HfSiO4 (space group Cmmm)
functional: PBE
remark: without LO-TO splitting
top optical phonon: 832 cm-1
experimental value: HfSiO4 (I41/amd): highest zone-centre phonon 1022 cm⁻¹ (powder, Raman spectroscopy)

orthorhombic Ru₂SrPbO₆ (space group Amm2)
functional: MACE-MPA-0 (machine-learned potential)
shear modulus (Hill average): 50.67 GPa
Young's modulus (Hill average): 133.7 GPa
Poisson's ratio (Hill average): 0.319
longitudinal speed of sound in a polycrystal: 4.957 km/s
transverse speed of sound in a polycrystal: 2.554 km/s
elastic Debye temperature: 365.2 K

tetragonal MnHfSr₂O₆ (space group P4/mmm), on the lattice of Sr2HfTiO6
functional: PBE
largest spin moment on one atom: 2.797 μB

CaAl2SnO6 (space group R32), at 5 GPa
functional: r2SCAN
computed band gap: 1.72 eV

PbGe3O8 (space group Cmmm)
functional: PBE
volume: 10.9 Å³/atom

bixbyite Y₂O₃, +1.2% biaxial strain in the (001) plane
functional: r2SCAN
energy relative to the unstrained cell: 2.713 meV/atom
mean in-plane stress, positive in tension: 2.578 GPa

monoclinic ordered TiSi₀.₆₂₅Ge₀.₃₇₅ (space group Pm)
functional: MACE-MPA-0 (machine-learned potential)
energy of formation: -0.51 eV/atom

trigonal ordered Sn₀.₅Ge₀.₅Pb₂ (space group P3m1)
functional: LAK
energy of formation: 0.13 eV/atom

GaGe2InTe5 (space group P3m1)
functional: LAK
remark: doubtful: it includes the strain energy of another functional's geometry
energy of formation: -0.06 eV/atom

hexagonal MoAsI (space group P6̄m2)
functional: rev-vdW-DF2
volume: 21.6 Å³/atom

Mo2SSe3 (space group P3m1)
functional: HSE06@PBE
computed smallest direct gap: 1.737 eV

orthorhombic PbGeSSe (space group Pmc2₁), -1.5% biaxial strain in the (010) plane
functional: LAK
remark: doubtful: it relaxed to a cell whose proportions differ from the given one's by over 8%
mean electron mass: 0.85 m_e

cubic NbLiO₃
functional: r2SCAN
volume: 12.1 Å³/atom
experimental value: NbLiO3 (R3c): volume 10.63 Å³/atom (293 K, diffraction)

orthorhombic WTe₂, +2% uniaxial strain along [010]
functional: r²SCAN+rVV10
density of states within about 0.4 eV of the Fermi level: 0.252 states/eV per atom

monoclinic Sn₂NiCu₃Ag₂ (space group Pm), +2% uniaxial strain along [001]
functional: PBEsol
computed band gap: 0.00 eV

cubic HfZrBa₂O₆ (space group Fm3̄m)
functional: r2SCAN
density: 7.254 g/cm³
mean distance to the nearest neighbour: 2.258 Å
lattice constant a: 8.370 Å
mean distance from the Hf site to its 6 nearest neighbours: 2.080 Å

trigonal GaTlSSe (space group P3m1)
functional: PBE+D3(BJ)
volume: 25.9 Å³/atom

HfTiN (space group Pmn21), -1.6% uniaxial strain along [010]
functional: PET-OMat-S (machine-learned potential)
volume: 13.9 Å³/atom

tetragonal Mn₂NdCa₃O₈ (space group P4mm)
functional: PBE+U
remark: 4f levels left out
computed gap between filled and empty bands at the mesh's k-points, which can be wider than the band gap (0 if under 0.1 eV): 0.00 eV

Sb₂Te₃, free-standing 2D crystal
functional: PBE
mean distance to the nearest neighbour: 3.053 Å
height between the outermost atoms: 7.403 Å
lattice constant a: 4.318 Å
mean distance from the Sb site to its 6 nearest neighbours: 3.107 Å

In5GaBi6 (space group P-4m2), +1.5% biaxial strain in the (100) plane, other dimensions held
functional: PBEsol
remark: doubtful
density of states within about 0.4 eV of the Fermi level: 0.281 states/eV per atom
energy relative to the unstrained cell: 2.991 meV/atom

ZrO2 (space group P21/c), on the lattice of TiO2
functional: HSEsol
computed band gap: 5.78 eV
experimental value: unstrained ZrO2 (phase not stated): band gap 5.8 eV (indirect)

tetragonal Cr₂Y₂O₃S₃ (space group P4̄m2)
functional: MACE-MPA-0 (machine-learned potential)
volume: 17.0 Å³/atom

tetragonal Sb₄AlP₂As₃ (space group I4̄m2)
functional: AM05
density of states within about 0.2 eV of the Fermi level: 0.392 states/eV per atom

trigonal CuAgCl₂ (space group P3m1), +2.4% biaxial strain in the (0001) plane
functional: AM05
remark: without LO-TO splitting
top optical phonon: 237 cm-1

Ge3Si3N8 (space group Pm), +1.5% shear strain between [100] and [010]
functional: PET-MAD-S 1.6 (machine-learned potential)
energy relative to the unstrained cell: 0.631 meV/atom
shear stress: 1.216 GPa

tetragonal perovskite TiPbO₃, -1% biaxial strain in the (110) plane
functional: PBEsol
computed band gap: 1.61 eV

orthorhombic NbZr₂TiSi₄ (space group Pmmm), +1.2% biaxial strain in the (001) plane
functional: PBE
density of states within about 0.2 eV of the Fermi level: 0.515 states/eV per atom

B2 ZnAg, +2% uniaxial strain along [111]
functional: PBEsol
density of states within about 0.2 eV of the Fermi level: 0.244 states/eV per atom
mean Fermi velocity: 14.51 10⁵ m/s
energy relative to the unstrained cell: 3.370 meV/atom
uniaxial stress, positive in tension: 3.416 GPa

trigonal CaSn₂AsBi (space group P3m1)
functional: PBEsol
density of states within about 0.2 eV of the Fermi level: 0.579 states/eV per atom

monoclinic Ni₂PtTiSi₄ (space group Pm), +1.6% biaxial strain in the (001) plane, other dimensions held
functional: PBEsol
computed band gap: 0.00 eV

rhombohedral InNaS₂ (space group R3̄m), -1.2% biaxial strain in the (0001) plane
functional: LDA
volume: 19.9 Å³/atom
experimental value: unstrained InNaS2 (R-3m): volume 20.76 Å³/atom (diffraction)